DFT results

At the DFT-r2SCAN level, tetragonal NbTaMgO₆ (P-42₁m) shows an a of 4.726 Å, a c-axis length of 9.187 Å, a ρ of 6.379 g/cm³, a mean nearest-neighbour distance of 1.989 Å and a minimum atomic pair distance r_min of 1.971 Å.
According to DFT-PBEsol, orthorhombic ordered Zr₀.₅Ti₀.₅Si₂ (Amm2) has an a of 3.608 Å, a b of 3.594 Å, a c-axis length of 14.01 Å, a ρ of 4.596 g/cm³, a mean nearest-neighbour distance of 2.528 Å and a minimum atomic pair distance r_min of 2.401 Å.
Measurements on HgCu2GeS4 (I-42m) find a = 5.49 Å. According to DFT-r2SCAN, stannite HgCu₂GeS₄ has an a of 5.510 Å and a c-axis length of 10.49 Å.
At the DFT-PBEsol level, the Fe_V defect in rutile vanadium(IV) oxide (+1.6% biaxial strain in the (001) plane, 1/8 doping) (remark: doubtful) shows an a of 4.612 Å, a c-axis length of 2.733 Å, an avg. dopant–NN distance (6 neighbors) of 1.914 Å and a relative change in mean atomic volume of -1.526 %.